First-principles data

compound; space group; theory; volume [Å³/atom]; lab value
MnNb; #166; PET-OMat-S (machine-learned potential); 15.0; -
tetragonal SrTiO3; I4/mcm; DFT-PBE; 12.2; volume 11.84 Å³/atom (diffraction)